Simulation summary

compound  symmetry  system  theory  result  experiment
germanium(IV) selenide (GeSe$_{2}$)  Fdd2  -  r2SCAN+rVV10  shear modulus 13 GPa; Young's modulus of elasticity 32 GPa  GeSe2 (amorphous): shear modulus = 11 GPa, Young's modulus = 27.5 GPa
K$_{3}$O  R-3c  -  r2SCAN meta-GGA  magnetic moment 0.00 μB/atom  -
sulfurous anhydride (SO$_{2}$)  Aea2  -  HSE06 hybrid DFT  computed smallest valence-to-conduction band separation at the same k-point 4.82 eV  -
Ti$_{3}$Ni$_{2}$Ga  Fd-3m  -  r2SCAN meta-GGA  Fermi velocity 1.46 10⁵ m/s  -
cubic spinel zinc gallium oxide  -  temperature: 300  Boltzmann equation in r2SCAN  mean κ$_{lat}$ at room temperature obtained by solving the phonon Boltzmann equation with r2SCAN force constants 23.68 W/m·K; minimum over directions of the r2SCAN lattice thermal conductivity (LTC) at room temperature 23.7 W/m·K; κ$_{ph}$ anisotropy ratio (max/min, 300 K, r2SCAN-BTE) 1.00; mean phonon Γ/ω at room temperature (r2SCAN BTE) 1.54 %; relative coherence contribution to the lattice thermal conductivity at room temperature (BTE, r2SCAN) 3.32 %  thermal conductivity = 19.46 W/(m K) (polycrystal, 295 K)
Cd$_{2}$ZnAlSi$_{2}$As$_{5}$Se  P1  -  HSEsol  computed smallest valence-to-conduction band separation at the same k-point 2.03 eV; computed band gap in the presence of spin-orbit coupling 1.88 eV; density 4.95 g/cm3; formation energy with respect to competing phases 29 meV per atom  -
terbium diantimonide (TbSb$_{2}$)  Cmce  -  r2SCAN+rVV10  density 8.10 g/cm3; formation energy with respect to competing phases 28 meV per atom; total density of states (TDOS) at E$_{F}$ 0.25 per eV per atom  -
Sr3Cr2O5  Immm  -  HSE06 hybrid DFT  computed smallest valence-to-conduction band separation at the same k-point 2.25 eV  -